Calculated properties

crystal	symmetry	system	method	remark	result	expt.
rutile HfO2	P42/mnm	-	SevenNet-l3i5 (machine-learned potential)	-	volume 12.7 Å³/atom	HfO2 (P21/c): volume 11.53 Å³/atom (diffraction)
PdAu7	Cmmm	-3% [100] uniaxial strain	PBEsol	-	longest distance from Au to its first shell of neighbours 2.919 Å; mean transverse strain 1.273 %	-
MnCuF4	Cmmm	-	PBEsol	-	volume 11.8 Å³/atom	-
As3Se2S	P-3m1	under 5 GPa	r²SCAN	-	density of states within about 0.2 eV of the Fermi level 0.457 states/eV per atom	-
simple cubic Bi	Pm-3m	-	PET-MAD-S 1.6 (machine-learned potential)	-	volume 34.5 Å³/atom	Bi (R-3m): volume 35.38 Å³/atom (diffraction)
HfVSe4	Cmmm	+2% uniaxial strain along [100]	PBEsol	-	volume 22.9 Å³/atom	-
Fe2Co2PtNi7	Pmm2	under biaxial strain of +4.5% in the (001) plane, other dimensions fixed	PET-OMat-S (machine-learned potential)	-	energy relative to the unstrained cell 54.37 meV/atom; mean in-plane stress, positive in tension 15.39 GPa	-
Sc5PtSb3	P63/mcm	under biaxial strain of +3% in the (0001) plane, other dimensions fixed	PBE	-	density of states within about 0.4 eV of the Fermi level 0.964 states/eV per atom; energy relative to the unstrained cell 22.89 meV/atom; mean in-plane stress, positive in tension 5.207 GPa	-
In4AlSb2As3	R3m	-	PET-OMAD-S (machine-learned potential)	-	shear modulus (Hill average) 23.26 GPa; Young's modulus (Hill average) 60.34 GPa; elastic constant C11 85.29 GPa; elastic constant C12 32.85 GPa; elastic constant C13 29.41 GPa; elastic constant C33 92.29 GPa	-
Al6S7	P21/m	-	HSE06@PBE	-	calculated band gap 0.54 eV	-
Rb2PdBr4	P4/mmm	-	HSE06@PBE	-	calculated smallest direct gap 2.744 eV	-
FeCo2CSn	P4/mmm	(001) biaxial strain, ε = +1.5%	PBE	doubtful	density of states within about 0.2 eV of the Fermi level 0.689 states/eV per atom; spin polarisation near the Fermi level -12.22 %	-